Formula & Space group & Case & Method & Remark & Result & experiment \\
\hline
trigonal Ca$_4$Zn$_2$As$_2$Te$_3$ & P$\bar{3}$m1 & - & HSE06 & - & calculated minimum direct band gap 1.07 eV; calculated fundamental gap including spin–orbit effects 0.87 eV; crystal density 4.60 g/cm^3; formation energy with respect to competing phases 25 meV per atom & - \\
monoclinic CsAgTe & C2/m & - & HSE06 & - & calculated minimum direct band gap 1.65 eV & - \\
tetragonal Cs$_2$WNBr$_5$ & I4mm & - & HSE06 & - & calculated minimum direct band gap 2.13 eV; crystal density 4.41 g/cm^3 & - \\
AlSi2C2N & P3m1 & - & r2SCAN & - & calculated minimum direct band gap 3.88 eV & - \\
sapphire (aluminum(III) oxide) & - & - & r2SCAN & - & calculated minimum direct band gap 7.13 eV & band gap = 8.8 eV (α, direct) \\
Si3C3H4 & Imm2 & - & HSE06 & - & calculated minimum direct band gap 3.51 eV & - \\
monoclinic Cd$_4$(NO$_3$)F$_7$ & C2/m & - & HSE06+D3 & - & calculated minimum direct band gap 3.37 eV; calculated fundamental gap including spin–orbit effects 3.06 eV; crystal density 5.58 g/cm^3; formation energy with respect to competing phases 37 meV per atom & - \\
monoclinic MgWO$_4$·H$_2$O & P2$_1$/c & - & HSE06 & - & calculated minimum direct band gap 6.43 eV; calculated fundamental gap including spin–orbit effects 6.37 eV & - \\
tetragonal Tl$_2$VO$_4$(AsO$_4$) & I$\bar{4}$m2 & - & HSE06 & - & calculated minimum direct band gap 2.56 eV & - \\
trigonal carborundum (SiC) & P3m1 & - & HSE06 & - & calculated minimum direct band gap 3.34 eV & SiC (3C, F-43m): smallest direct gap = 5.8 eV (X5v-X1c critical point transition, assigned with band calculation, reflectivity) \\
cubic ordered K$_{0.875}$Li$_{0.125}$Si & Pa$\bar{3}$ & - & HSE06 & - & calculated minimum direct band gap 2.40 eV & - \\
monoclinic Cu$_2$GeO$_3$ & Cc & - & HSE06 & - & calculated minimum direct band gap 1.70 eV & - \\
orthorhombic NaSnP & Pnma & - & HSE06 & - & calculated minimum direct band gap 0.69 eV & - \\
monoclinic ordered In$_{0.5}$Al$_{0.5}$Cl$_2$ & P2$_1$/c & - & HSE06 & - & calculated minimum direct band gap 5.01 eV; calculated fundamental gap including spin–orbit effects 4.94 eV & - \\
monoclinic SrCa$_2$N$_2$ & C2/m & - & HSE06 & - & calculated minimum direct band gap 1.91 eV & - \\
monoclinic sodium hexathiohypodiphosphate (Na$_4$P$_2$S$_6$) & C2/m & - & HSE06 & - & calculated minimum direct band gap 4.20 eV & - \\
hexagonal TlScS$_2$ & P6$_3$/mmc & - & HSE06 & - & calculated minimum direct band gap 2.69 eV; calculated fundamental gap including spin–orbit effects 1.27 eV & band gap = 1.51 eV (optical) \\
trigonal strontium metatantalate (SrTa$_2$O$_6$) & P$\bar{3}$1m & - & HSE06 & - & calculated minimum direct band gap 6.06 eV; calculated fundamental gap including spin–orbit effects 6.01 eV & SrTa2O6 (orthorhombic, Pnma): band gap = 4.4 eV; SrTa2O6 (phase not stated): band gap = 4.4 eV (powder) \\
hexagonal Ra$_3$Mo$_2$O$_9$ & P6$_3$/mmc & spin-unpolarized & r²SCAN+U & - & calculated minimum direct band gap 3.13 eV & - \\
trigonal MgZnGeSeBrCl$_3$ & P3m1 & - & HSE06 & - & calculated minimum direct band gap 3.22 eV; calculated fundamental gap including spin–orbit effects 2.87 eV & - \\
monoclinic Pm$_2$Zr$_2$O$_7$ & P2$_1$ & - & HSE06 & 4f levels left out & calculated minimum direct band gap 5.55 eV & - \\
tetragonal Ag$_2$CdSi$_2$P$_4$ & I$\bar{4}$ & - & HSE06 & - & calculated minimum direct band gap 1.43 eV; calculated fundamental gap including spin–orbit effects 1.30 eV & - \\
orthorhombic LiBeN & Cmce & - & HSE06 & - & calculated minimum direct band gap 3.88 eV & - \\
rhombohedral K$_4$CdAs$_2$ & R$\bar{3}$m & - & r²SCAN+rVV10 & - & calculated minimum direct band gap 1.05 eV & - \\